Calculated properties

formula  symmetry  method  V/N [Å³ per atom]  experiment
W-Ag compound W4Ag  I4/mmm  GGA-PBEsol  16.0  -
zirconium carbide Zr2C  P-31m  r²SCAN  17.0  -
HfRhCuSi2  I-4m2  r2SCAN+rVV10  14.4  -
Ir-Ru compound IrRu7  Fm-3m  r²SCAN  13.6  -
barium sulfide BaS3  Aea2  r²SCAN  28.6  BaS3 (P21212): volume = 24.16 Å³/atom (diffraction)
lanthanum lutetium copper oxide LaLuCu2O4  P-3m1  SevenNet-l3i5+D3(BJ) (machine-learned potential)  16.1  -
MnP-type IrSi  Pnma  HSEsol+SOC  13.7  volume = 13.99 Å³/atom (diffraction)
Al4Ga4P3As4Sb  Pm  PET-OMat-S+D3(BJ) (machine-learned potential)  22.5  -